Calculated properties

Formula	Space group	Functional	non-SOC r2SCAN band gap [eV]	observed
C$_{20}$H$_{14}$ClNO$_{3}$	No. 2	r²SCAN	2.72	-
Cs$_{2}$BeH$_{4}$	No. 62	r²SCAN	4.78	-
LiCaTa$_{2}$O$_{6}$F	No. 74	r²SCAN	4.26	-
BaAs$_{2}$F$_{8}$	No. 12	r²SCAN	5.10	-
K2NiF4-type calcium orthogermanate	-	r²SCAN	4.03	-
FrNi$_{2}$Se$_{3}$	No. 166	r²SCAN	0.52	-
CsPaH$_{2}$Cl$_{8}$	No. 2	r²SCAN	2.91	-
Cd$_{3}$BeS$_{4}$	No. 215	r²SCAN	2.17	-
Ca$_{6}$N$_{2}$Te$_{3}$	No. 139	r²SCAN	1.44	-
RbNa3WO5	C2/m	r²SCAN	4.22	-
RbAs4F13	I-4	r²SCAN	5.92	-
Rb$_{2}$KTl$_{3}$Br$_{6}$	No. 12	r²SCAN	3.69	-
O3-sodium cobalt oxide	-	r²SCAN	1.78	-
ZnC2O4·4H2O	P3121	r²SCAN	3.71	-
TlAgSO4	P63	r²SCAN	3.53	-
TlPaBr$_{6}$	No. 12	r²SCAN	2.19	-
MgBr$_{2}$·2H$_{2}$O	No. 12	r²SCAN	5.21	-
MoSe$_{2}$ (molybdenum diselenide)	No. 187	r²SCAN	1.37	MoSe2 (P-6m2): optical gap 1.63 eV (film, 1 layer, 8 K, photoluminescence)
C$_{16}$H$_{32}$N$_{4}$O$_{8}$S$_{2}$	No. 2	r²SCAN	3.39	-
KLi$_{2}$PS$_{4}$	No. 121	r²SCAN	2.81	-
Rb2Pb2Si2O7	P-3m1	r²SCAN	3.74	-
C10H14O3	P21	r²SCAN	3.72	-
RbLiZn3O4	Cm	r²SCAN	2.28	-
Li$_{2}$In$_{2}$SiSe$_{6}$	No. 9	r²SCAN	1.98	band gap 2.54 eV (powder)